Simulation summary

formula & space group & case & expt. & method & computed band gap [eV] \\
\hline
C$_{12}$H$_{10}$Cl$_2$ZnN$_2$O$_4$ & P$\bar{1}$ & +3% strain along [100], no Poisson relaxation & - & DD-PBE0 & 5.43 \\
Cl$_4$ORbV & C2 & in the unit cell of RbVOBr$_4$ & - & r2SCAN+D3(BJ) & 1.59 \\
C$_{10}$H$_{10}$O$_2$S$_2$ & C2/c & - & - & rVV10 & 3.35 \\
fergusonite YNbO4 & C2/c & -1.5% biaxial strain in the (010) plane & unstrained YNbO4 (monoclinic fergusonite, C2/c): band gap = 4.56 eV (powder, 300 K, diffuse reflectance) & PBEsol & 3.54 \\